Calculated properties

trigonal Rb2CsI3 [P-3m1] by PET-MAD-S 1.6 (machine-learned potential) -> volume 53 Å^3/atom
tetragonal Al4Ga3ZnLa2 [P-4m2] by DFT-HSE06 -> volume 20 Å^3/atom
orthorhombic OsNb11 [Immm], at a pressure of 6 GPa by DFT-PBEsol -> volume 17 Å^3/atom
Li2AgAuSnS4 [I222] by DFT-r2SCAN -> volume 22 Å^3/atom
BaAu2SnTe4 [I222] by SCAN -> volume 35 Å^3/atom
tetragonal ZnLa2Ca [P4/mmm] by mBEEF -> volume 34 Å^3/atom
tetragonal ZnCuBaAs2 [I-4m2] by SevenNet-l3i5 (machine-learned potential) -> volume 22 Å^3/atom
Ir2B [P63/mmc] by SevenNet-0 (machine-learned potential) (remark: doubtful: it relaxed to a cell whose proportions differ from the given one's by over 8%) -> volume 12 Å^3/atom
hexagonal diamond silicon by CAM-B3LYP -> volume 20 Å^3/atom [measured: Si (Fd-3m): volume = 20.02 Å³/atom (298 K, diffraction)]
rhombohedral LaHCl2 [R3m] by r²SCAN+rVV10 -> volume 23 Å^3/atom
ScTi3Ag4 [I4mm] by MACE-MPA-0 (machine-learned potential) -> volume 18 Å^3/atom
TiPtAg [P4/nmm] by PET-MAD-S 1.6 (machine-learned potential) -> volume 16 Å^3/atom
rhombohedral Au3RbSi [R3m] by DFT (LDA) -> volume 22 Å^3/atom
trigonal Nb3MoC2N2 [P3m1] by DFT-PBEsol -> volume 11 Å^3/atom
NbTiMo4 [P3m1] by BEEF-vdW -> volume 16 Å^3/atom
cubic MoBaO3, uniaxial strain ε = +1% along [001] by PET-OMat-S (machine-learned potential) -> volume 14 Å^3/atom
orthorhombic Ga2InSbAs4 [Pmm2] by DFT-PBEsol -> volume 27 Å^3/atom
tetragonal SnV3 [P4/mmm] by DFT-PBEsol -> volume 15 Å^3/atom [measured: SnV3 (Pm-3n): volume = 15.44 Å³/atom (diffraction)]
rhombohedral tungsten diboride (WB2) [R-3m] by DFT (LDA) -> volume 9 Å^3/atom [measured: WB2 (P6/mmm): volume = 8.03 Å³/atom (diffraction)]
rhombohedral Al2B3P4Sb [R3m] by DFT (LDA) -> volume 16 Å^3/atom
cubic Fe5Hf [F-43m], at a pressure of 5 GPa by optPBE-vdW -> volume 13 Å^3/atom
rhombohedral Y2CS [R3m], biaxially strained by -2.25% in the (11-20) plane by MS1 -> volume 19 Å^3/atom
FeRh3Al2 [P4/mmm], -1.5% uniaxial strain along [100] by HISS -> volume 13 Å^3/atom
rhombohedral Zn2Pb2Se3Te [R3m] by DFT (LDA) -> volume 29 Å^3/atom